Calculated properties

Compound; Symmetry; System; Theory; Result; experiment
Re7MnB16; P-6m2; (11-20) surface, no spin; DFT-r2SCAN; E_surf 3.7 J/m2; -
diiron trioxide (Fe2O3); C2/m, no. 12; -; r2SCAN+U; "shear modulus μ 61 GPa; Young's modulus of elasticity 162 GPa"; Fe2O3 (hematite, R-3c): shear modulus 91 GPa (298 K, isotropic average), Young's modulus 275 GPa
HfBi2; I4/mmm; -; r2SCAN+rVV10; "density 11.75 g/cm³; atomization energy per atom 4.06 eV/atom; DOS at the Fermi level 0.487 per eV per atom"; -
BaSi3O7; Ama2, no. 40; -; DFT-r2SCAN; "density 3.38 g/cm³; signed distance to the hull of all other phases (positive above) 13 meV per atom; atomization energy per atom 6.39 eV/atom"; -
KCuCO3; Ibca, no. 73; -; DFT-r2SCAN; volume per atom 13 Å^3/atom; -
ReIr3 (30-31); P6_3/mmc, no. 194; -; DFT-r2SCAN; work function φ 5.3 eV; -
magnesium ditantalate (MgTa2O6); Pbcn, no. 60; -; DFT-HSE06; computed energy band gap 4.8 eV; MgTa2O6 (P42/mnm): band gap 4.28 eV (absorption edge in optical transmission)
Fe18CoGa4Te4; P4/mmm, no. 123; -; DFT-r2SCAN; "area-weighted mean surface energy from the Wulff construction 0.98 J/m2; degree of flatness of the equilibrium particle shape 1; Wulff shape elongation 1.58; formation energy ΔEf for a 5 nm crystallite 0.103 eV/atom"; -